compound & symmetry & system & expt. & method & remark & result \\
\hline
Cr$_3$PbP & P-42$_1$m & keeping the Cr$_3$SnP lattice & - & DFT (PBEsol) & doubtful & computed bandgap energy 0.00 eV \\
Al$_4$HfZrC$_5$ & R3m & - & - & r2SCAN meta-GGA & - & DOS within ~0.4 eV of E$_F$ 0.136 states/eV per atom \\
CoCuAl$_2$ & P4/mmm & at 5 GPa & - & DFT (PBEsol) & - & a-axis length 2.818 Å; length of lattice vector c 5.894 Å; ρ$_{calc}$ 6.260 g/cc; mean NN distance 2.454 Å; shortest bond length from Al to its first coordination sphere 2.429 Å; maximum first-shell Al–neighbour separation r$_{max}$ 2.818 Å \\
YAl$_2$N$_3$ & P-3m1 & keeping the YSc$_2$N$_3$ lattice & - & DFT (PBEsol) & - & computed bandgap energy 0.99 eV \\
SrBaTi2O6 & Pmm2 & - & - & DFT (PBEsol) & - & ΔH$_f$ -3.25 eV atom⁻¹ \\
PtNiAl$_3$ & P3m1 & ε$_{biax}$ = -1.5% in the (11-20) plane & - & DFT (PBEsol) & - & out-of-plane strain ε$_⊥$ for the (11-20) orientation 1.138 % \\
Ge13C3 & Cm & - & - & MACE-MPA-0 (machine-learned potential) & - & ΔH$_f$ 0.36 eV atom⁻¹ \\
NbO & Pm-3m & -2% biaxial strain in the (001) plane & unstrained NbO (Pm-3m): volume = 12.44 Å³/atom (diffraction) & DFT (PBEsol) & - & atomic volume 11.9 Å^3/atom \\
InAlO$_3$ & R3c & - & - & HSE06@PBE & - & computed direct band gap 3.806 eV \\
bismuth nickelate & R3c & - & - & r2SCAN meta-GGA & - & DOS within ~0.2 eV of E$_F$ 0.407 states/eV per atom \\
rutile SnO2 & P42/mnm & +2% biaxial strain in the (001) plane, other dimensions held & unstrained SnO2 (P42/mnm): band gap = 3.54 eV & HSE06@PBE & - & computed direct band gap 1.988 eV \\
2H-aluminum phosphide & - & [11-20], [0001] shear strain component = +2.25% & - & GFN1-xTB (tight binding) & - & strain energy 1.048 meV per atom; shearing stress 0.696 GPa \\
neodymium oxychloride & Cmme & - & NdOCl (P4/nmm): band gap = 4.57 eV (nanostructure) & HSE06 hybrid DFT & - & computed bandgap energy 4.61 eV \\
CuAlSi2N4 & I-4 & - & - & PET-OMAD-S+D3(BJ) (machine-learned potential) & - & C44 144.9 GPa; Poisson's ratio from the Hill-averaged bulk and shear moduli 0.292; isotropic aggregate V$_P$ 9.407 km s⁻¹; v$_t$ (polycrystal) 5.099 km s⁻¹; Debye temperature (elastic) 795.7 K \\
Mn8CN & Fm-3m & - & - & r2SCAN meta-GGA & - & computed bandgap energy 0.00 eV \\
Ca$_2$Co$_2$O$_5$ & Pbam & - & Ca2Co2O5 (Pbcm): volume = 11.94 Å³/atom (100 K, diffraction) & MACE-MPA-0 (machine-learned potential) & doubtful: it relaxed to a cell whose proportions differ from the given one's by over 8% & atomic volume 11.9 Å^3/atom \\